Crystal	Space group	System	Theory	Result	observed
MgIn2HfO6	P-3m1, #164	uniaxial strain ε = +0.75% along [11-20]	PBEsol	lowest zone-centre optic mode frequency (negative when imaginary) 64.66 cm-1; relative permittivity εr (electronic contribution, averaged over directions) 4.901; static refractive index n(0) averaged over directions 2.214	-
ordered WS0.5Se1.5	P3m1, #156	-	GFN1-xTB (tight binding)	calculated band-gap energy 1.4 eV	-
Pb2ZrSnO6	P4/mmm	-	PBEsol	enthalpy of formation -2.0 eV per atom	-
B31 nickel monosilicide	-	-	PBEsol	V/N 12 Å³/atom	volume = 12.10 Å³/atom (diffraction)